C6H8Be2F6N4 (C2/c): theory against experiment

Volume: calculated: r2SCAN+rVV10 8.75 Å³/atom | expt.: 9.22 Å³/atom (223 K, diffraction)